Formula & Symmetry & Method & Δn & Refractive index & measured \\
\hline
ZrO4C & Amm2, #38 & r2SCAN, of the electrons alone & 0.095 & 2.083 & - \\
GaPO4 & C2221, #20 & r2SCAN, of the electrons alone, at long wavelengths & 0.011 & 1.592 & GaPO4 (quartz type, P3121): refractive index = 1.603 (at 589 nm) \\
BiRb2CsF6 & Pmmm, #47 & HSE06, of the electrons alone, at long wavelengths & 0.028 & 1.518 & - \\
LiPF6 & R-3 & r2SCAN, of the electrons alone, at long wavelengths & 0.009 & 1.304 & - \\
La3ScO6 & P21/c & HSE06, of the electrons alone, at long wavelengths & 0.064 & 2.044 & - \\
PdTl2Cl4 & P4/mmm, #123 & r2SCAN, of the electrons alone, at long wavelengths & 0.083 & 1.953 & - \\
BiSI & Pmmn & r2SCAN, of the electrons alone & 0.991 & 2.996 & - \\
BaNaP & P-62m, #189 & r2SCAN, of the electrons alone, at long wavelengths & 0.022 & 2.703 & - \\
hexagonal BaBr2 & - & r2SCAN, of the electrons alone, at long wavelengths & 0.025 & 1.873 & BaBr2 (orthorhombic, Pnma): refractive index = 1.75 (at 589 nm) \\
Ca2Li3Cl7 & P-1, #2 & r2SCAN, of the electrons alone, at long wavelengths & 0.023 & 1.646 & - \\
cubic In2ZnS4 & - & r2SCAN, of the electrons alone, at long wavelengths & 0.000 & 2.551 & In2ZnS4 (R3m): refractive index = 2.5 (single crystal, at 480 nm, interference fringes at 10 micrometre wavelength) \\
Hg2GeSe4 & I-4, #82 & r2SCAN, of the electrons alone, at long wavelengths & 0.113 & 3.071 & - \\